γ′-trinickel aluminide in Pm3̄m by PET-OMat, Reuss's bound at 300 K, on a structure that the potential relaxed and DFT didn't => bulk modulus 178 GPa; vs experimental value: bulk modulus 179.3 GPa (L1_2)
zinc-blende boron monophosphide in F4̄3m by rev-vdW-DF2 => bulk modulus 164 GPa; vs experimental value: bulk modulus 173 GPa
RbClO3 in R3m by revPBE (remark: it relaxed far from the starting structure) => volume 23.3 Å³/atom; vs experimental value: volume 17.51 Å³/atom (diffraction)
orthorhombic aluminium tungstate by LAK => formation energy -2.68 eV/atom
Heusler MnFe₂Si by vdW-DF-cx (remark: in its own antiferromagnetic order) => net magnetic moment 0.00 μB/atom; vs experimental value: saturation moment per atom 0.583 μB (L2_1)
iodine(I) chloride (ICl) in P2₁/c by r²SCAN0 => calculated least direct gap 3.94 eV
half-Heusler niobium iron antimonide by revPBE+D3 => volume 16.8 Å³/atom
claudetite I (arsenious oxide) by r2SCAN meta-GGA => formation energy -1.26 eV/atom; vs experimental value: formation enthalpy -313 kcal/mol for As4O6, or -1.36 eV/atom (monoclinic, 298 K)
BaGa4Se7 in Pc by optB86b-vdW => formation energy -0.87 eV/atom
chromium dichloride (CrCl₂) in Pnnm by r²SCANh => calculated band gap 2.86 eV
spinel cadmium iron oxide in Fd3̄m by HSE06 hybrid DFT => lattice constant a 8.712 Å; vs experimental value: a = 8.73 Å (spinel, 293 K)
spinel nickel(II) chromite in Fd3̄m by r²SCAN+rVV10 => isotropic shear modulus 63.2 GPa, isotropic Young's modulus 171 GPa, isotropic Poisson's ratio 0.352